Simulation summary

1. Ac2Hg5 (space group Cmcm): r2SCAN volume per atom 28.3 Å³/atom
2. BaMg2Sb2 (space group P-3m1): r2SCAN volume per atom 32.6 Å³/atom; vs measured: volume = 31.92 Å³/atom (diffraction)
3. CsLaO2 (space group P63/mmc): r2SCANh volume per atom 21.1 Å³/atom
4. Sr3Sn5 (space group Cmcm): r2SCAN volume per atom 31.8 Å³/atom; vs measured: volume = 30.90 Å³/atom (diffraction)
5. Mg2SnSiN4 (space group I-42m): r2SCAN+rVV10 volume per atom 12.0 Å³/atom
6. Th3IrTe2 (space group P4/mmm): r2SCAN+rVV10 volume per atom 26.5 Å³/atom
7. alpha-cristobalite GaPO4: B3LYP volume per atom 15.4 Å³/atom; vs measured: volume = 13.89 Å³/atom (diffraction)
8. Hf5TaC4 (space group C2/m): r2SCAN volume per atom 14.4 Å³/atom
9. Cu2SiTe3 (space group Cc): r2SCAN+rVV10 volume per atom 25.7 Å³/atom
10. Hf3Ge (space group P42/n): r2SCAN volume per atom 20.2 Å³/atom
11. pyrite-type MgSe2: r2SCAN+rVV10 volume per atom 22.3 Å³/atom
12. Sm2AlS (space group Cmcm): r2SCAN volume per atom 24.6 Å³/atom
13. Bi3AlS6 (space group P21/m): r2SCAN+rVV10 volume per atom 24.3 Å³/atom
14. Mn2Fe3Al4 (space group I4/mmm): r2SCAN volume per atom 13.0 Å³/atom
15. RhCd2Pb (space group Fm-3m): r2SCAN volume per atom 20.6 Å³/atom
16. Bi2MgO6 (space group P-31m): HSE06 volume per atom 12.8 Å³/atom
17. NiPtF6 (space group R-3): r2SCAN volume per atom 11.9 Å³/atom; vs measured: volume = 12.00 Å³/atom (diffraction)
18. ilmenite-type ZnTiO3: HSE06 volume per atom 10.3 Å³/atom
19. Ba3Au4Ge4 (space group Immm): r2SCAN volume per atom 25.6 Å³/atom
20. La(CN2)Br (space group P21/m): r2SCAN volume per atom 17.0 Å³/atom
21. diamond-cubic Ge (space group Fd-3m): r2SCAN volume per atom 22.8 Å³/atom; vs measured: volume = 22.64 Å³/atom (298 K, diffraction)
22. chalcopyrite MgSiP2 (space group I-42d): HSE06 volume per atom 20.8 Å³/atom; vs measured: volume = 20.65 Å³/atom (diffraction)
23. Ga2Sb2Te5 (space group P-3m1): r2SCAN+rVV10 volume per atom 29.4 Å³/atom
24. Gd2ScNbO7 (space group Imma): r2SCAN volume per atom 12.9 Å³/atom